Computed values

- indium aluminum oxide InAl3O6 (No. 146): SCAN V/N 9.4 Å³ per atom
- Co-Ag-In-Al compound Co2Ag2In3Al3 (No. 6), -4.5% biaxial strain in the (001) plane: SCAN theoretical bandgap 0.00 eV
- InGaPAs (No. 160), -2% biaxial strain in the (0001) plane: PBE theoretical bandgap 0.23 eV
- CuAuGe2 (Pmn21), on the lattice of IrAuGe2: RPBE mean density of states in a window of roughly ±0.2 eV centred on EF 0.383 states/eV per atom
- SbNbBi2Br2 (No. 187): LDA formation energy per atom -0.22 eV per atom
- Y7AlN8 (Cm): r2SCAN theoretical bandgap 1.54 eV
- Ti3V3C2N4 (C2/m), +2.4% biaxial strain in the (001) plane, other dimensions held: GFN1-xTB (tight binding) E(ε) − E(0) 16.98 meV atom⁻¹, mean in-plane stress σ∥ (positive = tensile) 11.64 GPa
- SnSi5C6 (No. 156), at 3 GPa: PBE V/N 11.4 Å³ per atom
- Al2MnNi (P4/mmm), -4.5% biaxial strain in the (100) plane, other dimensions held: MACE-MPA-0 (machine-learned potential) E(ε) − E(0) 52.66 meV atom⁻¹, mean in-plane stress σ∥ (positive = tensile) -16.60 GPa
- SnSi9 (I-4m2): PET-OMAD-S (machine-learned potential) Hill shear modulus 41.18 GPa, E_VRH 105.5 GPa, c11 143.2 GPa, c12 38.20 GPa, c13 60.31 GPa, c33 120.1 GPa
- Nb3AsP2 (No. 8): PBEsol mean density of states in a window of roughly ±0.4 eV centred on EF 0.276 states/eV per atom
- hafnium tin oxide HfSnO4 (No. 65): r2SCAN V/N 12.3 Å³ per atom
- HfSSe, two-dimensional (2D) nanosheet, +2.25% biaxial strain in its plane: HSEsol theoretical bandgap 1.64 eV
- magnesium cadmium manganese oxide MgCdMnO3 (No. 156), on the lattice of MgCdZnO3: PW91 total magnetic moment per atom 0.82 μB/atom
- Co-Ni compound CoNi (No. 123): PBEsol total magnetic moment per atom 1.11 μB/atom; vs observed: CoNi (alloy, Fm-3m): saturation moment per atom = 1.235 μB (magnetic induction)
- HfTiSi2O8 (I-4m2): PBE (remark: doubtful: it includes the strain energy of another functional's geometry) formation energy per atom -2.95 eV per atom